GGA-PBEsol gives the neutral point defect Ti$_\text{Li}$ in BaLi$_2$O$_4$Ti (space group I$\bar{4}$2m, #121) (32-atom supercell) an average outward displacement of the defect's nearest neighbors of -0.103 Å and a maximum atomic displacement in the host lattice of 0.257 Å.
GGA-PBEsol predicts that IrPSb (space group P2$_1$/c, #14) has a lowest q = 0 optical phonon frequency ν$_{opt}$ (minus sign if imaginary) of 97.36 cm^-1.
In experiments on CrN (orthorhombic antiferromagnetic, Pnma), the ordered moment is 2.36 μB (for Cr, neutron diffraction). TASK predicts that CrN (space group I4/mmm) has a largest local magnetic moment (spin contribution) of 2.883 μB.
GGA-PBEsol gives a neutral Sc-on-Al antisite in Sc2MoAl3 (space group R-3m) (24-atom cell, from the pure elements) an energy of formation of 1.49 eV.
r2SCAN+rVV10 gives the point defect Cr$_\text{Cu}$ in Cu$_2$MgO$_3$ (space group Pmmn, #59) (substituted fraction x = 1/16) a largest local magnetic moment (spin contribution) of 2.500 μB.
SCAN+rVV10 gives Ga3Al4BN8 (space group Cm) a computed max. energy gap near E$_F$ of 3.377 eV and a computed ε(lowest unoccupied) − ε(highest occupied) of 3.377 eV.
GGA-PBEsol gives the (11-20) surface of Ga3AlP2Sb2 (space group P3m1) (6.1 Å film) a conduction band minimum below the vacuum level of 4.70 eV.
In the lab, Li2NiO2 (Immm) shows a volume of 9.39 Å³/atom (diffraction). r2SCAN meta-GGA predicts that 1T-Li$_2$NiO$_2$ has an average volume per atom of 8.3 Å3/atom.
HSE06 hybrid DFT gives the (010) Ag$_2$Si$_4$Y$_3$ surface (space group C2/m, #12) (slab thickness = 6.3 Å) an E$_{vac}$ − E$_F$ of 3.80 eV.
LAK predicts that Sc substituting for W (site 1 of 3) in W3MoS5Te3 (space group P3m1) (1 in 9) (remark: doubtful: the moment doesn't fit the electron count, so bands are partly filled on this k-mesh) has a computed ε(lowest unoccupied) − ε(highest occupied) of 0.000 eV.
r2SCAN+rVV10 gives the point defect Co$_\text{Cu}$ in 3R-AlCuO$_2$ (substituted fraction x = 1/16) a computed max. energy gap near E$_F$ of 1.643 eV and a computed ε(lowest unoccupied) − ε(highest occupied) of 1.643 eV.
HSE06 hybrid DFT predicts that the (010) AlBIn$_2$Sb$_4$ surface (space group Cm, #8) (slab thickness = 8.6 Å) has a conduction band minimum below the vacuum level of 3.95 eV.
TM gives face-centered tetragonal In a DOS within ~0.4 eV of E$_F$ of 0.427 states/eV per atom.
PET-OMAD-S (machine-learned potential) predicts that the (100) PbSe$_2$Sn surface (space group Cmmm, #65) (slab thickness = 10.6 Å) has a surface energy σ of 0.48 J m-2.
r2SCAN meta-GGA predicts that the neutral point defect V$_\text{Cd}$ (site 4 of 5) in Cd$_5$STe$_6$Zn$_2$ (space group P1, #1) (28-atom supercell) has a computed max. energy gap near E$_F$ of 1.247 eV and a computed ε(lowest unoccupied) − ε(highest occupied) of 0.000 eV.
r2SCAN meta-GGA predicts that the neutral point defect V$_\text{Pt}$ (site 2 of 2) in Ni$_8$PdPt$_6$ (space group C2/m, #12) (30-atom supercell) has a DOS within ~0.4 eV of E$_F$ of 0.974 states/eV per atom, a spin polarization ratio near the Fermi energy of -60.32 %, a total magnetic moment per cell of 18.21 μB and a largest local magnetic moment (spin contribution) of 1.002 μB.